{"formula": "Zr3Pt4As4", "sg": "I-42m, no. 121", "xc": "r2SCAN+D3(BJ)", "remark": "without LO-TO splitting", "highest phonon wavenumber at q = 0 (without LO–TO splitting) [cm-1]": 256}
{"formula": "FeNiCu2", "sg": "I-4m2", "case": "on the lattice of FePtCu2", "xc": "HSE06", "calculated energy gap [eV]": 0.00}
{"formula": "Au2Sn3", "sg": "P63/mmc, no. 194", "xc": "rev-vdW-DF2", "remark": "doubtful: it includes the strain energy of another functional's geometry", "formation energy per atom [eV/atom]": -0.14}
{"formula": "MgTiO3", "sg": "P4mm, no. 99", "xc": "PBE0", "calculated minimum direct energy gap [eV]": 5.747, "experimental value": "MgTiO3 (R-3): band gap 3.7 eV (298 K)"}
{"formula": "tetragonal Zn2TiO4", "xc": "HSE06", "formation energy per atom [eV/atom]": -2.28, "experimental value": "formation enthalpy -1649.8 kJ/mol (tetragonal, 298 K)"}
{"formula": "Lu2Se3", "sg": "R-3, no. 148", "case": "lattice fixed to that of Sc2Se3", "xc": "PBEsol", "hole effective mass m_h* harmonically averaged over directions [m_e]": 0.277}
{"formula": "C7H4F2Se", "sg": "P21/m, no. 11", "xc": "r2SCAN+D3(BJ)", "cell volume per atom [Å3/atom]": 13.4}
{"formula": "MnFe5GeGa", "sg": "Amm2", "case": "+1% uniaxial strain along [010]", "xc": "MACE-MPA-0 (machine-learned potential)", "strain energy per atom [meV/atom]": 0.627, "axial stress under uniaxial loading (tensile positive) [GPa]": 1.619}
{"formula": "C8H7BrO2Ru", "sg": "P-1, no. 2", "case": "P = 6 GPa", "xc": "vdW-DF2", "calculated minimum direct energy gap [eV]": 2.182}
{"formula": "La6UO12", "sg": "R-3", "xc": "HSE06", "calculated energy gap [eV]": 3.72}
{"formula": "CoIrPt4", "sg": "Cmmm", "xc": "MACE-MPA-0 (machine-learned potential)", "formation energy per atom [eV/atom]": -0.01}
{"formula": "Rh8Ga", "sg": "I4/mmm", "xc": "PET-OMat-S (machine-learned potential)", "formation energy per atom [eV/atom]": -0.10}
{"formula": "Co2BiO6", "sg": "P-31m", "xc": "LDA", "remark": "doubtful: it includes the strain energy of another functional's geometry", "formation energy per atom [eV/atom]": -1.42}
{"formula": "VNi6Si", "sg": "P4/mmm, no. 123", "xc": "PET-OMat-S (machine-learned potential)", "formation energy per atom [eV/atom]": -0.33}
{"formula": "VCuIn2", "sg": "P4/mmm, no. 123", "xc": "RPA@r2SCAN", "remark": "doubtful: it includes the strain energy of another functional's geometry", "formation energy per atom [eV/atom]": 0.08}
{"formula": "Fe7Co2Al3", "sg": "Cm, no. 8", "xc": "EAM (force field)", "remark": "without LO-TO splitting", "highest phonon wavenumber at q = 0 (without LO–TO splitting) [cm-1]": 350}
{"formula": "MoAu5", "sg": "P2/m", "case": "+1.6% biaxial strain in the (001) plane", "xc": "LDA", "calculated energy gap [eV]": 0.00}
{"formula": "U3Si", "sg": "I4/mcm, no. 140", "xc": "HSE06", "cell volume per atom [Å3/atom]": 18.6, "experimental value": "volume 19.77 Å³/atom (diffraction)"}
{"formula": "Ti2Mo2Ru", "sg": "I4/mmm, no. 139", "case": "under uniaxial strain of -1.2% in the [100] direction", "xc": "MACE-MPA-0 (machine-learned potential)", "cell volume per atom [Å3/atom]": 15.4}
{"formula": "C6H8N2O2", "sg": "P21/c, no. 14", "case": "P = 6 GPa", "xc": "rVV10", "lowest ω_opt(Γ) (< 0 if imaginary) [cm-1]": 78.34}
{"formula": "Ba3Al2In4", "sg": "C2/m", "xc": "HISS", "calculated energy gap [eV]": 0.00}
{"formula": "YAgO3", "sg": "R-3c, no. 167", "xc": "HSE06", "calculated energy gap [eV]": 0.00}
{"formula": "Co3Zn", "sg": "Imm2, no. 44", "xc": "r²SCAN", "D(E) averaged from about 0.2 eV below to about 0.2 eV above E_F [states/eV per atom]": 0.758, "mean Fermi velocity ⟨v_F⟩ [10⁵ m/s]": 2.860, "spin polarization ratio near the Fermi energy [%]": -62.97, "largest atomic spin magnetic moment [μ_B]": 1.815}
{"formula": "ScAl2", "sg": "P6/mmm", "xc": "r²SCAN", "cell volume per atom [Å3/atom]": 18.3}